DFT results

| formula | symmetry | system | method | result | observed |
|---|---|---|---|---|---|
| double perovskite Ba2YNbO6 | - | - | PBEsol, harmonic | lowest optical phonon at Γ (negative if imaginary) by PBEsol -102 cm⁻¹; highest phonon at Γ without the LO shift by PBEsol 805 cm⁻¹; lowest phonon among the waves that double the cell (negative if imaginary) by PBEsol -67 cm⁻¹; most imaginary phonon (negative, or 0 if there is none) by PBEsol -102 cm⁻¹; top of the phonon spectrum by PBEsol 805 cm⁻¹; frequency of the octahedra's tilt (negative if imaginary) by PBEsol -102 cm⁻¹ | highest zone-centre phonon 806 cm⁻¹ (powder, Raman) |
| K2 Na1 Sb1 | P4_2/mmc | element: Na | PBEsol, harmonic | lowest optical phonon at Γ (negative if imaginary) by PBEsol 28 cm⁻¹; highest phonon at Γ without the LO shift by PBEsol 153 cm⁻¹; lowest phonon among the waves that double the cell (negative if imaginary) by PBEsol -20 cm⁻¹; most imaginary phonon (negative, or 0 if there is none) by PBEsol -20 cm⁻¹; top of the phonon spectrum by PBEsol 162 cm⁻¹ | - |
| Li7 P5 | I-42m | - | PBEsol, harmonic | lowest optical phonon at Γ (negative if imaginary) by PBEsol 153 cm⁻¹; highest phonon at Γ without the LO shift by PBEsol 494 cm⁻¹; lowest phonon among the waves that double the cell (negative if imaginary) by PBEsol 89 cm⁻¹; most imaginary phonon (negative, or 0 if there is none) by PBEsol 0 cm⁻¹; top of the phonon spectrum by PBEsol 496 cm⁻¹; mean phonon frequency by PBEsol 301 cm⁻¹ | - |
| As1 Cr1 O4 | P-42_1m | - | PBEsol, harmonic | lowest optical phonon at Γ (negative if imaginary) by PBEsol 118 cm⁻¹; highest phonon at Γ without the LO shift by PBEsol 781 cm⁻¹; lowest phonon among the waves that double the cell (negative if imaginary) by PBEsol 116 cm⁻¹; most imaginary phonon (negative, or 0 if there is none) by PBEsol 0 cm⁻¹; top of the phonon spectrum by PBEsol 785 cm⁻¹; mean phonon frequency by PBEsol 420 cm⁻¹ | - |
| Al1 H6 Li2 Na1 | R-3 | - | PBEsol, harmonic | lowest optical phonon at Γ (negative if imaginary) by PBEsol 144 cm⁻¹; highest phonon at Γ without the LO shift by PBEsol 1589 cm⁻¹; lowest phonon among the waves that double the cell (negative if imaginary) by PBEsol 77 cm⁻¹; most imaginary phonon (negative, or 0 if there is none) by PBEsol 0 cm⁻¹; top of the phonon spectrum by PBEsol 1589 cm⁻¹; mean phonon frequency by PBEsol 677 cm⁻¹ | - |
| NbMo3Re3 | P-6m2 | - | PBEsol, harmonic | lowest optical phonon at Γ (negative if imaginary) by PBEsol 99 cm⁻¹; highest phonon at Γ without the LO shift by PBEsol 276 cm⁻¹; lowest phonon among the waves that double the cell (negative if imaginary) by PBEsol 67 cm⁻¹; most imaginary phonon (negative, or 0 if there is none) by PBEsol 0 cm⁻¹; top of the phonon spectrum by PBEsol 282 cm⁻¹; mean phonon frequency by PBEsol 157 cm⁻¹ | - |